compound	space group	lab value	theory	atomic volume [Å³/atom]
Sn2TiSiO8	Immm, orthorhombic	-	rigid-ion Morse (force field)	10.6
dhcp Al	-	Al (Fm-3m): volume = 16.41 Å³/atom (diffraction)	PBEsol+D3(BJ)	15.7
AuBi2 intermetallic	Fm-3m, cubic	-	MACE-MPA-0 (machine-learned potential)	29.3
Hg	P63/mmc, hexagonal	Hg (P21/c): volume = 45.13 Å³/atom (diffraction)	PBEsol	23.9
ordered PbS0.5Te0.25Se0.25	Fmm2, orthorhombic	-	r2SCAN	30.2
TiWSi4	F222	-	PBEsol	13.5
ZnTe	F-43m	volume = 28.22 Å³/atom (diffraction)	PBE	29.3
ScAlN2	P3m1	-	PBE	12.5